Q: What does MACE-MPA-0 (machine-learned potential) give for Mo3AlGa2Sb3 (space group Fmm2)?
A: The energy of formation is 0.00 eV/atom.

Task: estimate the BLYP result for MnIr2Ga (space group P4/mmm) (remark: doubtful: it includes the strain energy of another functional's geometry).
Answer: energy of formation -0.24 eV/atom

Task: estimate the TM result for TiGeAs (space group I4mm, No. 107).
Answer: energy of formation -0.63 eV/atom

Q: What does DFT-LDA give for Te2O2I7Br (space group P1, No. 1) (remark: doubtful: it includes the strain energy of another functional's geometry)?
A: The energy of formation is -0.59 eV/atom.

Q: What does GGA-PBEsol give for Rb3CO3F (space group P6_3/m, No. 176)?
A: The energy of formation is -2.00 eV/atom.

Task: estimate the PET-OMAD-S+D3(BJ) (machine-learned potential) result for Na2AgSb (space group Cmcm, No. 63).
Answer: energy of formation -0.32 eV/atom

Q: What does GGA-PBEsol give for Pt3Ni2Cd (space group P4/mmm)?
A: The energy of formation is -0.13 eV/atom.

Task: estimate the r2SCAN+D3(BJ)-ATM result for barium aluminum tantalate (Ba2AlTaO6) (space group Fm-3m, No. 225).
Answer: energy of formation -3.34 eV/atom

Q: What does MACE-MPA-0 (machine-learned potential) give for TiNi2Ge (space group P6_3/mmc, No. 194)?
A: The energy of formation is -0.55 eV/atom.

Q: What does DFT-LDA give for magnesium indium telluride (MgIn2Te4) (space group I-42m, No. 121)?
A: The energy of formation is -0.46 eV/atom.

Q: What does HSE give for BaAlGaO4 (space group P1, No. 1)?
A: The energy of formation is -2.73 eV/atom.

Task: estimate the HSE result for RuAgZn2 (space group P4/mmm).
Answer: energy of formation -0.07 eV/atom

Task: estimate the TM result for B4P2AsSb (space group P-4m2, No. 115).
Answer: energy of formation -0.03 eV/atom

Task: estimate the r²SCAN result for FeB-type TiSi (space group Pnma).
Answer: energy of formation -0.80 eV/atom
In experiments on it, the formation enthalpy is -143 kJ/mol (mass spectrometry).

Q: What does DFT-LDA give for Hf2VCN2 (space group Cm, No. 8) (remark: doubtful: it includes the strain energy of another functional's geometry)?
A: The energy of formation is -1.17 eV/atom.

Task: estimate the r²SCAN result for Cs2NaIrO6 (space group Fm-3m, No. 225).
Answer: energy of formation -1.12 eV/atom